First-principles data

CaHfCd4Sb4 (P2/m) | DFT (r2SCAN) (remark: doubtful) | density of states within about 0.2 eV of the Fermi level 0.263 states/eV per atom
VS$_2$ (vanadium disulfide), nanosheet, uniaxial ΔL/L$_0$ = +1.5% along the in-plane direction orthogonal to a shortest lattice vector | DFT (LDA) | density of states within about 0.2 eV of the Fermi level 0.772 states/eV per atom | energy relative to the unstrained cell 1.889 meV/atom | uniaxial stress, positive in tension 1.497 N/m
ordered Cd$_{0.5}$Hg$_{0.5}$S$_{0.5}$Te$_{0.5}$ (Pmm2), (001)-plane biaxial strain: +1%, cell clamped out of plane | DFT-PBE | theoretical band gap 0.00 eV
strontium hafnium tin oxide Sr$_2$HfSnO$_6$ (I4/m), in the Sr$_2$TiSnO$_6$ lattice | DFT (r2SCAN) | mean distance to the nearest neighbour 2.122 Å | mean distance from the Hf site to its 6 nearest neighbours 2.025 Å
Fe-Co-In-Al compound Fe$_3$Co$_6$InAl$_2$ (Immm), (001) in-plane biaxial strain of -1.2% | DFT-PBEsol | density of states within about 0.4 eV of the Fermi level 0.509 states/eV per atom | spin polarisation near the Fermi level -13.59 % | largest spin moment on one atom 2.730 μB | mean in-plane stress, positive in tension -5.129 GPa
Y-Mg-Al compound YMgAl (P$\bar{6}$2m) | PET-OMat-S (machine-learned potential) | volume 23.4 Å³ per atom
Mg$_4$PBr$_5$ (P$\bar{6}$2m), in the Mg$_4$PCl$_5$ lattice | DFT (r2SCAN) | theoretical smallest direct gap 3.584 eV
ordered Sn$_{0.25}$Si$_{1.25}$Ge$_{0.5}$C (P3m1), -2.4% uniaxial strain parallel to [1$\bar{1}$00] | DFT-PBE | lattice constant a 3.352 Å | lattice constant c 17.55 Å | density 4.342 g/cm³ | mean distance to the nearest neighbour 1.987 Å | shortest distance from Sn to its first shell of neighbours 2.120 Å | longest distance from Sn to its first shell of neighbours 2.126 Å
Al$_2$B$_2$N$_3$Sb (Amm2) | DFT-PBE | density of states within about 0.2 eV of the Fermi level 0.179 states/eV per atom
ordered Cd$_{0.5}$Hg$_{0.5}$Se (R3m) | Stillinger-Weber (force field) | volume 27.9 Å³ per atom
Ag-Ta-W compound AgTaW$_2$ (Cmm2) | PET-OMat-S (machine-learned potential) | shear modulus (Hill average) 33.42 GPa | Young's modulus (Hill average) 94.72 GPa | Poisson's ratio (Hill average) 0.417 | longitudinal speed of sound in a polycrystal 3.828 km/s | transverse speed of sound in a polycrystal 1.442 km/s | elastic Debye temperature 189.6 K
zinc-blende Si$_{0.5}$Ge$_{0.5}$, (001) in-plane biaxial strain of +0.75% | GFN1-xTB (tight binding) (remark: without LO-TO splitting) | highest zone-center phonon frequency 328 cm⁻¹ [experimental value: Si0.5Ge0.5 (diamond-type random alloy, Fd-3m): highest zone-centre phonon = 490 cm⁻¹ (film, 300 K, Raman scattering)]
Na3SbS4 (I-43m), +1% uniaxial strain along [111] | DFT-PBEsol | static dielectric constant 12.9
indium gallium antimonide In$_5$Ga$_2$Sb$_7$ (R3m) | DFT-PBE | lattice constant a 4.612 Å | lattice constant c 79.06 Å | density 5.356 g/cm³ | mean distance to the nearest neighbour 2.795 Å
InGa3P4 (R3m), -3% biaxial strain in the (0001) plane | DFT-PBEsol | mean electron effective mass 0.38 electron masses
Zr$_2$Ca$_3$S$_4$Te$_3$ (I4mm) | MACE-MPA-0 (machine-learned potential) (remark: without LO-TO splitting) | highest zone-center phonon frequency 402 cm⁻¹